## AgPS (Pnma)
rev-vdW-DF2 results
volume per atom: 20.8 Å3/atom

## cubic perovskite MoBaO3 (Pm-3m)
r2SCAN results
volume per atom: 13.3 Å3/atom

## orthorhombic Ga4Ca3O9 (Cmm2)
r2SCAN0 results
volume per atom: 13.1 Å3/atom
observed: volume 13.39 Å³/atom (diffraction)

## La2Zn5Pb (Cmcm)
r2SCAN results
volume per atom: 22.0 Å3/atom
observed: volume 21.98 Å³/atom (200 K, diffraction)

## monoclinic NbCoO4 (C2/m)
r2SCAN+rVV10 results
volume per atom: 11.6 Å3/atom
observed: volume 11.76 Å³/atom (diffraction)

## orthorhombic GaAuY (Pnma)
r2SCAN results
volume per atom: 20.6 Å3/atom

## tetragonal Cu2KSe2 (I4/mmm)
r2SCAN results
volume per atom: 21.4 Å3/atom
observed: Cu2KSe2 (Fmmm): volume 21.91 Å³/atom (diffraction)

## orthorhombic Au2Pd2Ca7 (Imm2)
r2SCAN results
volume per atom: 27.7 Å3/atom

## K2NaMoF6 (Fm-3m)
r2SCAN+U results
volume per atom: 15.3 Å3/atom
observed: volume 15.36 Å³/atom (diffraction)

## M'-type gadolinium orthotantalate
r2SCAN results
volume per atom: 12.6 Å3/atom
observed: volume 12.61 Å³/atom (diffraction)

## monoclinic Sc4Te5S (C2/m)
r2SCAN+rVV10 results
volume per atom: 27.6 Å3/atom

## orthorhombic Pd3Ta2Se8 (Pbam)
r2SCAN results
volume per atom: 23.5 Å3/atom

## orthorhombic IrYGe2 (Immm)
r2SCAN results
volume per atom: 18.9 Å3/atom

## hexagonal Hf5Si3N (P6_3/mcm)
r2SCAN results
volume per atom: 16.1 Å3/atom

## monoclinic Zr8C3N4 (C2/m)
r2SCAN results
volume per atom: 13.3 Å3/atom

## orthorhombic HgAg2GeSe2S2 (Pmn2_1)
HSE06 results
volume per atom: 25.0 Å3/atom